Simulation summary

rev-vdW-DF2 predicts that monoclinic MgGeO2 [Pm, no. 6] has an avg. NN distance at the Ge site (3 neighbors) of 2.002 Å.
PBE gives monoclinic HfSi2O6 [C2, no. 5] (+0.8% biaxial strain in the (001) plane) a strain energy per atom of 0.252 meV atom⁻¹ and a mean in-plane stress σ∥ (positive = tensile) of 0.581 GPa.
BLYP predicts that tetragonal Cs2PdI6 [I4/mmm, no. 139] (remark: doubtful: it includes the strain energy of another functional's geometry) has a ΔHf of -0.8 eV atom⁻¹.
As measured, BaTiO3 (P4mm) has a formation enthalpy of -1659.8 kJ/mol (298 K). r²SCAN predicts that tetragonal BaTiO3 has a ΔHf of -3.4 eV atom⁻¹.
PBE gives CaLa2Hf [P-3m1] a ΔHf of 0.2 eV atom⁻¹.
PBE predicts that KLaRu2O6 [P4/mmm] (+2.4% uniaxial strain along [001], other dimensions held) (remark: doubtful) has a total magnetic moment per atom of 0.2 μB/atom.
In the lab, unstrained Ge (P43212) shows a volume of 20.45 Å³/atom (diffraction). GFN1-xTB (tight binding) predicts that tetragonal Ge [P43212, no. 96] (+1.5% uniaxial strain along [110]) has a volume per atom of 23 Å³/atom.
PET-OMat-S (machine-learned potential) gives Fe4CoNi5 [P4/mmm] a volume per atom of 11 Å³/atom.
PBE gives GaN a wavenumber of the lowest-lying optical phonon at the Brillouin zone centre (negative if imaginary) of 136.2 cm-1.
EAM (force field) gives B2 NiAl [Pm-3m, no. 221] (+2.4% uniaxial strain along [001]) (remark: without LO-TO splitting) a top zone-centre optical mode of 327 cm-1.
PBE predicts that cubic TaGe [F-43m, no. 216] has a volume per atom of 25 Å³/atom.
SevenNet-0 (machine-learned potential) gives trigonal CdHgS2 [P3m1, no. 156] a bulk modulus of 50 GPa.
PBEsol predicts that monoclinic Ga2Al3NP4 [Cm, no. 8] (-0.5% biaxial strain in the (100) plane) has a strain energy per atom of 0.569 meV atom⁻¹ and a mean in-plane stress σ∥ (positive = tensile) of -0.985 GPa.
PBEsol predicts that orthorhombic HfGeSi [Fdd2, no. 43] (at 1.5 GPa) has a N(E) within ~0.2 eV of EF of 0.324 states/eV per atom.
As measured, Ag3In (Pm-3m) has a volume of 17.79 Å³/atom (diffraction). PBE predicts that alpha′-Ag3In [Pm-3m] has a volume per atom of 19 Å³/atom.
PBE+D4 gives Na3As-type Rb3As [P63/mmc, no. 194] (+1% biaxial strain in the (0001) plane) a volume per atom of 46 Å³/atom.
r²SCAN predicts that tetragonal Mg2LuTaO6 [P4/mmm, no. 123] (remark: doubtful) has a hole effective mass mh* harmonically averaged over directions of 0.729 mₑ.
rSCAN predicts that SnCSi6 [P-42m] (+0.75% uniaxial strain along [001]) has a strain energy per atom of 0.329 meV atom⁻¹ and a σ_uniaxial (tensile > 0) of 0.865 GPa.
revPBE predicts that SnSiO4 [Pmma] has a conduction-band effective mass of 0.52 mₑ.
PBE+D3(BJ) gives TiSn3S7Se [P3m1] (-2.4% uniaxial strain along [1-100]) an average Poisson strain of 0.604 %.
PBE gives tetragonal Hf2GeSiO8 [I-4m2, no. 119] a conduction-band effective mass of 0.56 mₑ.
PET-MAD-S 1.6 (machine-learned potential) gives orthorhombic Sn2GeSi [Pmm2, no. 25] (-0.75% biaxial strain in the (001) plane) a volume per atom of 28 Å³/atom.
r²SCAN predicts that AuCu7In4 [P-3m1] has a crystallographic density Dx of 9.899 g/cm3, a ⟨dNN⟩ of 2.618 Å, a cell length a of 4.413 Å, a lattice constant c of 10.95 Å and an avg. NN distance at the Au site (8 neighbors) of 2.815 Å.
PBE+D4+U predicts that hexagonal CuTlO2 [P63/mmc, no. 194] (at 12 GPa) (remark: doubtful) has a N(E) within ~0.2 eV of EF of 0.123 states/eV per atom.
PBEsol predicts that orthorhombic AgCuHg [Imma, no. 74] has a N(E) within ~0.2 eV of EF of 0.310 states/eV per atom.
Experimentally, unstrained Ni (fcc, Fm-3m) has an ordered moment of 0.6 μB (for Ni, 0 K, neutron diffraction). RPBE predicts that Ni (-0.75% uniaxial strain along [110]) has a N(E) within ~0.2 eV of EF of 1.726 states/eV per atom, a ⟨vF⟩ of 2.747 10⁵ m/s, a spin polarization near the Fermi level of -80.02 %, a largest local magnetic moment (spin contribution) of 0.679 μ_B, a strain energy per atom of 0.499 meV atom⁻¹ and a σ_uniaxial (tensile > 0) of -1.919 GPa.
LDA gives tetragonal PbZnO2 [P4/nmm, no. 129] a calculated min. direct gap of 1.096 eV.
optB86b-vdW gives orthorhombic Ag3As [Pmm2, no. 25] a N(E) within ~0.2 eV of EF of 0.317 states/eV per atom and a ⟨vF⟩ of 7.202 10⁵ m/s.
PBE gives tetragonal Nb2Se5 [I4/mmm, no. 139] (at 3 GPa) a cell length a of 6.834 Å, a lattice constant c of 11.09 Å, a crystallographic density Dx of 3.722 g/cm3, a ⟨dNN⟩ of 2.407 Å, a minimum first-shell coordination distance d_min of Se of 2.345 Å and a first-shell Se bond distance (max.) of 2.454 Å.
PET-MAD-S 1.6 (machine-learned potential) predicts that rhombohedral Sc4GaN5 [R-3m, no. 166] (remark: without LO-TO splitting) has a top zone-centre optical mode of 693 cm-1.
In experiments on YN (Fm-3m), the volume is 14.50 Å³/atom (diffraction). PBEsol gives hexagonal YN [P63/mmc, no. 194] a volume per atom of 17 Å³/atom.
LDA predicts that K2O6BrCl [R3m] (+1.2% uniaxial strain along [1-100]) has a conduction-band effective mass of 0.97 mₑ.